{"compound": "tetragonal HfPd4In3", "space_group": "I4/mmm", "method": "r2SCAN meta-GGA", "elastic shear modulus [GPa]": 46, "E-modulus [GPa]": 124}
{"compound": "Zr3GeN2", "space_group": "P63/mmc", "system": "interstitial H", "method": "r2SCAN meta-GGA", "binding energy of a single interstitial H atom [eV]": -0.31, "lattice volume expansion due to a single hydrogen interstitial [Å^3]": 2.2, "change in total magnetization of the cell upon insertion of one H atom [μ_B]": 0.00}
{"compound": "breithauptite (NiSb)", "space_group": "P63/mmc", "system": "(10-12) surface, no spin", "method": "r2SCAN meta-GGA", "WF [eV]": 4.77}
{"compound": "MnCo2Ga4", "space_group": "R-3m", "system": "(01-18) surface", "method": "r2SCAN meta-GGA", "WF [eV]": 4.65}
{"compound": "antiperovskite Mn3SnN", "space_group": "Pm-3m", "system": "double counting: fixed, kelvin: 600", "method": "r²SCAN+DMFT at 600 K with a fixed double counting", "magnetic-ion character at the poorer band edge in DMFT, set to 0 if gapless or if a wide band determines the gap [%]": 0.00}
{"compound": "rhombohedral Mg7TeBr12", "space_group": "R-3", "method": "the study of doping limits (r²SCAN+rVV10, against HSE06's band edges)", "n-type doping limit below the CBM [eV]": 0.652, "E_pin(p-type) − E_VBM [eV]": 1.72}
{"compound": "α-LiAlH4", "space_group": "P21/c", "experiment": "volume 11.47 Å³/atom (diffraction)", "method": "HSE06 hybrid DFT", "cell volume per atom [A^3/atom]": 11.3}
{"compound": "monoclinic AgZnPO4", "space_group": "P21/c", "experiment": "volume 14.08 Å³/atom (296 K, diffraction)", "method": "r2SCAN meta-GGA", "cell volume per atom [A^3/atom]": 14.0}